Computed values

rock-salt thulium monoarsenide | HSE06+D3 | lattice constant a: 5.630 Å [measured: a = 5.711 Å (NaCl type)]
ZrI3 (zirconium(III) iodide) (Pmmn) | r²SCAN+D4 | lattice constant a: 6.661 Å | lattice constant b: 12.857 Å | lattice constant c: 7.431 Å [measured: a = 6.679, b = 12.594, c = 7.292 Å (293 K, diffraction, on the paper's own axes)]
scacchite (MnCl2) (R-3m) | PBEsol | lattice constant a: 3.611 Å | lattice constant c: 18.782 Å [measured: a = 3.706, c = 17.569 Å (CdCl2 type (C19), 298 K, X-ray powder diffraction)]
Cs2In2(Te4O10)(TeO3)2 (P-1) | r²SCAN+D4 | lattice constant a: 5.813 Å | lattice constant b: 7.763 Å | lattice constant c: 11.304 Å | cell angle α: 79.49 degrees | cell angle β: 89.39 degrees | cell angle γ: 69.38 degrees
IrSe2 (iridium(IV) selenide) (Pnma) | optB88-vdW | lattice constant a: 21.302 Å | lattice constant b: 3.800 Å | lattice constant c: 6.032 Å [measured: a = 20.94, b = 3.74, c = 5.93 Å (diffraction, on the paper's own axes)]
O'3-NaNiO2 (C2/m) | PBE0 | lattice constant a: 5.342 Å | lattice constant b: 2.805 Å | lattice constant c: 5.591 Å | cell angle β: 110.96 degrees [measured: a = 5.321, b = 2.844, c = 5.582 Å (powder diffraction, on the paper's own axes)]
NaInO2 (sodium indate) (R-3m) | revPBE | lattice constant a: 3.308 Å | lattice constant c: 16.852 Å [measured: a = 3.235 Å (rhombohedral delafossite, hexagonal setting)]
Sc3CrO6 (R-3) | rVV10 | lattice constant a: 8.853 Å | lattice constant c: 10.295 Å [measured: a = 8.82, c = 10.22 Å]
downeyite (selenious anhydride) | LDA | lattice constant a: 8.068 Å | lattice constant c: 4.990 Å [measured: a = 8.37, c = 5.061 Å (C47 type)]
monoclinic tungsten(IV) oxide | revTPSS | lattice constant a: 5.586 Å | lattice constant b: 4.926 Å | lattice constant c: 5.682 Å | cell angle β: 121.07 degrees [measured: a = 5.575, b = 4.9, c = 5.663 Å (polycrystal, powder X-ray diffraction, on the paper's own axes)]
rock-salt calcium monoselenide | r2SCAN | lattice constant a: 5.932 Å [measured: a = 5.91 Å (host lattice for dilute Eu2+ doping)]
CsSmGeSe4 (P2_12_12_1) | r2SCAN | lattice constant a: 6.802 Å | lattice constant b: 7.136 Å | lattice constant c: 18.549 Å [measured: a = 6.707, b = 7.067, c = 18.334 Å (298 K, diffraction, on the paper's own axes)]
perovskite lanthanum scandium oxide | revTPSS | lattice constant a: 5.795 Å | lattice constant b: 8.094 Å | lattice constant c: 5.681 Å [measured: a = 5.794, b = 8.095, c = 5.678 Å (295 K, on the paper's own axes)]
Ca2Ge (dicalcium germanide) (Pnma) | revPBE | lattice constant a: 7.777 Å | lattice constant b: 4.900 Å | lattice constant c: 9.175 Å [measured: a = 7.734, b = 4.834, c = 9.069 Å (diffraction, on the paper's own axes)]
YNiAl intermetallic (P-62m) | r²SCAN+rVV10 | lattice constant a: 6.994 Å | lattice constant c: 3.802 Å [measured: a = 7.039 Å (single crystal, single-crystal X-ray diffraction)]
NbF5 (niobium(V) fluoride) (C2/m) | HSE06 (remark: it relaxed far from the starting structure) | lattice constant a: 10.394 Å | lattice constant b: 15.369 Å | lattice constant c: 5.746 Å | cell angle β: 93.76 degrees [measured: a = 9.486, b = 14.297, c = 4.989 Å (single crystal, 100 K, single-crystal XRD, on the paper's own axes)]